First-principles data

PBEsol run on Cd2SbPS6, Sb_Cd^{0} center in a sheet, 30-atom cell, from the pure elements (remark: doubtful) finished: energy of formation = 1.37 eV
LDA run on GeSi5 (P-3m1, #164) finished: computed widest band gap in the vicinity of the Fermi level = 0.502 eV, computed energy gap between occupied and unoccupied states = 0.502 eV
PBE run on KCrP2S7 (C2) finished: a = 8.641 Å, b = 9.792 Å, c = 6.592 Å, cell angle beta (conventional cell) = 97.03 °; vs observed: a = 8.515, b = 9.585, c = 6.305 Å (X-ray diffraction, on the paper's own axes)
PBE run on CaAl2Si2 (P-3m1, #164) finished: formation energy per atom = -0.30 eV atom⁻¹
r²SCAN run on YAuGe (Cmc21), Hf substituting for Y, 1 in 8 finished: DOS within ~0.4 eV of EF = 0.254 states/eV per atom
PET-OMat-S (machine-learned potential) run on Li2TaNbS6 (R3, #146) finished: formation energy per atom = -0.94 eV atom⁻¹
rVV10 run on PtSe2O5 (C2/c) finished: electron band mass = 1.64 m_0
MACE-MPA-0+D3(BJ) (machine-learned potential) run on Ga4TeSe3 (P3m1, #156), Se_Te^{0} center, 32-atom cell, from the pure elements finished: energy of formation = -0.72 eV
r²SCAN run on Sr2HfRuO6 (I4/m), (100) surface, 11.2 Å film (remark: doubtful: it includes the strain energy of another functional's geometry) finished: surface formation energy = 1.38 J/m²
PBEsol run on Mg2SeTe (Pmn2_1, #31), S_Te center, 1 in 8 finished: computed widest band gap in the vicinity of the Fermi level = 1.978 eV, computed energy gap between occupied and unoccupied states = 1.978 eV
r²SCAN run on Zr4S4Te3Se, sheet finished: work function = 5.21 eV
r²SCAN run on W3MoS4Te4 (P3m1, #156), Mo_i^{0} center, 36-atom cell, from the pure elements (remark: doubtful: it includes the strain energy of another functional's geometry) finished: energy of formation = 2.51 eV